* Al₃Ti₂W in Amm2, no. 38: r2SCAN mean atomic volume 15.6 Å³/atom
* ordered Ta₂Se₀.₂₅S₀.₇₅ in I4mm, no. 107: LDA mean atomic volume 16.5 Å³/atom
* CuUBa₂O₆ in Fm3̄m, no. 225: PET-OMat-S (machine-learned potential) mean atomic volume 15.1 Å³/atom
* Nb2WMo4 in Fmm2, +3.6% uniaxial strain along [010]: PET-OMAD-S (machine-learned potential) mean atomic volume 16.1 Å³/atom
* Cu₃Au₂Ca₂ in C2/m, no. 12: PBEsol mean atomic volume 18.5 Å³/atom
* Ba6SnO8 in Fm-3m, +3% biaxial strain in the (001) plane: r2SCAN mean atomic volume 21.7 Å³/atom
* SnNiIrZr in R3m, no. 160, uniaxially strained by +2.4% along [112̄0]: r2SCAN mean atomic volume 16.7 Å³/atom
* Lu3AlO6 in Cmc21, +3.6% biaxial strain in the (100) plane: HSE06 mean atomic volume 13.2 Å³/atom
* ordered MoPtSe₂.₅Te₁.₅ in P3m1, no. 156: r2SCAN+rVV10 mean atomic volume 23.3 Å³/atom
* ordered Ba₀.₇₅Sr₀.₂₅NiO₂ in Imm2, no. 44, uniaxially strained by +1% along [001]: PBEsol mean atomic volume 15.1 Å³/atom
* PtFe6Ni7 in P4/mmm, at 3 GPa: r2SCAN mean atomic volume 11.3 Å³/atom
* Pb₂GeO₄ in Pnma, no. 62: SevenNet-0 (machine-learned potential) mean atomic volume 17.2 Å³/atom
* AgCu in P4/mmm, -1% uniaxial strain along [100]: BEEF-vdW mean atomic volume 15.5 Å³/atom
* SnMgH₆ in P312, no. 149: r2SCAN+D3(BJ) mean atomic volume 10.2 Å³/atom
* ScMnF5 in C2/c: PBEsol mean atomic volume 14.1 Å³/atom
* hexagonal BiK₃ in P6₃/mmc, no. 194: PBEsol mean atomic volume 44.1 Å³/atom; vs measured: volume = 45.17 Å³/atom (diffraction)
* ZrNi2In5 in I4/mmm, +0.5% biaxial strain in the (001) plane: AM05 mean atomic volume 18.4 Å³/atom
* ZrAgP₂ in P4/nmm, no. 129: MS-B86bl mean atomic volume 16.8 Å³/atom
* WMoSe4 in Amm2: GFN1-xTB (tight binding) (remark: doubtful: it relaxed to a cell whose proportions differ from the given one's by over 8%) mean atomic volume 19.2 Å³/atom
* InSc₂YC in P4/mmm, no. 123: HSE06 mean atomic volume 20.4 Å³/atom
* Ga₂CdO₄ in P4̄2m, no. 111: PBEsol mean atomic volume 14.1 Å³/atom
* Sn₃AgNi₄Ca₂ in P4̄m2, no. 115: PBEsol mean atomic volume 18.9 Å³/atom
* MgGeAs2 in I-42d, at 0.5 GPa: HSE06 mean atomic volume 24.4 Å³/atom
* C₅H₅ClIAs in P2₁/m, no. 11, external pressure of 2 GPa: HSE06+D3(BJ) mean atomic volume 13.8 Å³/atom
* AlGaBAs₃ in Cm, no. 8: PET-OMAD-S (machine-learned potential) mean atomic volume 19.4 Å³/atom
* ordered Hg₀.₄Cd₀.₆Se₀.₈Te₀.₂ in Imm2, no. 44, biaxial ε∥ = +2%, (100) plane: Stillinger-Weber (force field) mean atomic volume 29.7 Å³/atom
* ordered PbCd₀.₅Hg₀.₅Se₂ in I4̄2m, no. 121: PET-OMAD-S (machine-learned potential) mean atomic volume 33.3 Å³/atom
* WNb₂TaSe₈ in Pmm2, no. 25: GFN1-xTB (tight binding) mean atomic volume 18.5 Å³/atom
* ordered Zr₁.₅Ti₁.₅TaN in Fmmm, no. 69: HISS mean atomic volume 16.1 Å³/atom
* Hg2Cd6S7Se in P3m1: SevenNet-0 (machine-learned potential) mean atomic volume 27.0 Å³/atom
* ordered Zn₀.₅Cd₀.₅Se₂ in P2₁/c, no. 14: PBEsol mean atomic volume 22.1 Å³/atom
* Bi₂ZnHf₆ in P6̄2m, no. 189: r2SCAN+rVV10 mean atomic volume 21.6 Å³/atom